Calculated properties

PBEsol predicts that La3ZnN (space group P4/mmm) has a volume of 23.4 Å³ per atom. HSE06 gives the Ca-Sc-Au-Ga compound CaScAu<sub>2</sub>Ga<sub>2</sub> (space group P-3m1) a volume of 20.4 Å³ per atom. PBEsol gives C40 CrSi2 (space group P6222) a volume of 11.6 Å³ per atom. Experiment gives it a volume of 12.02 Å³/atom (diffraction). HISS gives Ba2SrSnO (space group P4/mmm) a volume of 30.7 Å³ per atom. vdW-DF gives Pb2SnZnSe4 (space group Pm) a volume of 34.8 Å³ per atom. r2SCAN+rVV10+SOC gives AuAlSeS (space group Pma2) a volume of 23.6 Å³ per atom. rVV10 gives ordered GeBiTe<sub>1.5</sub>Se<sub>1.5</sub> (space group Cm) a volume of 32.0 Å³ per atom. PET-OMat-S (machine-learned potential) predicts that ilmenite-type ZnGeO<sub>3</sub> (biaxial ε<sub>∥</sub> = +3%, (11-20) plane) has a volume of 10.8 Å³ per atom. r2SCAN+rVV10 predicts that iron carbide (Fe<sub>2</sub>C) (space group I4/mcm) has a volume of 8.8 Å³ per atom. OFR2 gives the Mo-W compound Mo<sub>2</sub>W<sub>5</sub> (space group R-3m) a volume of 15.7 Å³ per atom. r2SCAN predicts that Mg3Y2Mn (space group P4/mmm) (remark: doubtful: it relaxed to a cell whose proportions differ from the given one's by over 8%) has a volume of 24.7 Å³ per atom. r2SCAN gives scandium zirconium nitride (ScZrN) (space group P-6m2) a volume of 15.9 Å³ per atom.